First-principles data

tetragonal WGe2 (#139), under biaxial strain of +1% in the (100) plane; GGA-PBE; calculated band-gap energy: 0.00 eV
hexagonal Ba2AgAuBi2 (#187), -1% uniaxial deformation along [0001]; PW91; calculated band-gap energy: 0.00 eV
tetragonal Ba2ZrPbO6 (#123), under biaxial strain of +1% in the (110) plane; GGA-PBE; a: 6.046 Å; cell parameter along the c axis: 4.331 Å; density: 7.021 g/cm3; mean nearest-neighbour distance: 2.297 Å; shortest O–neighbor distance in the first coordination shell: 2.076 Å; distance from O to its farthest first-shell neighbor: 2.208 Å
orthorhombic SmMn4GeSi (#58); GGA-PBE; mean atomic volume: 14.6 A^3/atom
orthorhombic ordered Ge0.75Si0.25O2 (#65); MACE-MPA-0 (machine-learned potential); mean atomic volume: 9.3 A^3/atom
tetragonal Hf2SiN4 (#122), under biaxial strain of +1.2% in the (001) plane; GGA-PBE; (001) out-of-plane strain: -0.831 %
orthorhombic Pd5AuSn2 (#38), at 12 gigapascals; r2SCAN+SOC; D(E) averaged from about 0.2 eV below to about 0.2 eV above E_F: 0.326 states/eV per atom
Ba2FeVO6 (Pmm2), -3% biaxial strain in the (100) plane; GGA-PBE; magnetic moment: 0.37 μB per atom
monoclinic Hf3Zr3Si2O16 (#5), in the unit cell of Hf3Zr3Ti2O16; GGA-PBE; mean nearest-neighbour distance: 1.911 Å; average distance from the Si site to its 4 nearest neighbors: 1.695 Å
orthorhombic KNaCoF4 (#42); PBE+U; highest spin moment of any atom: 2.740 Bohr magnetons
rock-salt CdS; GGA-PBE; bulk modulus B_0: 72 GPa [experiment: CdS (P63mc): bulk modulus 62 GPa]
tetragonal LiAgO (#139), initial space group I-4m2; DFT-LDA; calculated band-gap energy: 1.10 eV